Computed values

## In1 O3 Sc1 (space group R3c), (11-20) surface plane, 5.4 Å film
DFT-r2SCAN results
calculated smallest direct gap: 2.444 eV

## Cd1 Mn1 Te2 (space group P-3m1), (11-20) surface plane, 4.1 Å film
DFT-PBEsol results
net moment: 1.25 μB per atom

## C16 Zr2Ni (space group I4/mcm)
DFT-PBE results
lattice constant a: 6.500 Å
lattice constant c: 5.241 Å
experiment: a = 6.487, c = 5.266 Å (diffraction)

## WMoSTe3 (space group P3m1), neutral W interstitial, 24-atom cell, from the pure elements
rev-vdW-DF2 results
defect formation energy: 4.30 eV

## Ga3AlP4 (space group P-4m2), Zn substituting for Ga (site 1 of 2), 8.33% Zn
DFT-PBEsol results
calculated widest gap near the Fermi level: 1.370 eV
calculated gap between filled and empty levels: 0.000 eV

## ScAlO3 (space group Cm)
DFT-PBEsol results
calculated band gap: 4.36 eV

## Hg4 S3 Te1 (space group P-43m)
DFT (LDA) results
bulk modulus: 60 GPa

## Ni5 Pt3 Si8 (space group Pm), Mn(Ni) (site 5 of 5), 1 in 10
DFT-PBE results
substitution energy: 0.14 eV